Computed values

| Crystal | Space group | Case | Functional | Volume [Å³/atom] | expt. |
|---|---|---|---|---|---|
| hexagonal AlBaGe | P-6m2 | +0.75% isotropic strain within the (0001) plane | DFT-PBEsol | 27.9 | - |
| 1T-Se2Sn | P-3m1 | under 8 GPa pressure | DFT (LDA) | 21.4 | Se2Sn (P-3m1) at ambient pressure: volume 25.74 Å³/atom (diffraction) |